Calculated properties

Formula; Space group; Functional; Result; experiment
chalcopyrite copper iron sulfide; -; DFT (PBE); "longitudinal velocity of sound 5.00 km s⁻¹; shear wave velocity 2.34 km s⁻¹; θ_Debye 298 K"; longitudinal speed of sound 4.72 km/s (tetragonal chalcopyrite, ceramic, 300 K, ultrasonic 5 MHz transducer), transverse speed of sound 2.536 km/s (tetragonal chalcopyrite, ceramic, 300 K, ultrasonic 5 MHz transducer), Debye temperature 294 K (chalcopyrite)
Lu5Ge3; P6_3/mcm, No. 193; r2SCAN+D4; E_form -0.9 eV/atom; formation enthalpy -745 kJ/mol, or -0.965 eV per atom (give or take 0.023, at 298 K)
OsTe2; Pa-3; hybrid DFT (HSE06); E_form -0.3 eV/atom; -
CsH2PO4; P21/m; vdW-DF2; bulk elastic modulus 24 GPa; -
cubic calcium fluoride; -; HSEsol; E_form -4.1 eV/atom; formation enthalpy -1225.9 kJ/mol (298 K)
D022 VPt3; I4/mmm; rVV10; "unit-cell edge length a 3.927 Å; c lattice constant 8.011 Å"; a = 3.861, c = 7.824 Å (diffraction)
Yb2CdS4; Fd-3m; vdW-DF3-opt2; E_form -1.4 eV/atom; -
VCl3; R-3; r2SCAN+rVV10; E_form -1.7 eV/atom; formation enthalpy -580.7 kJ/mol (298 K)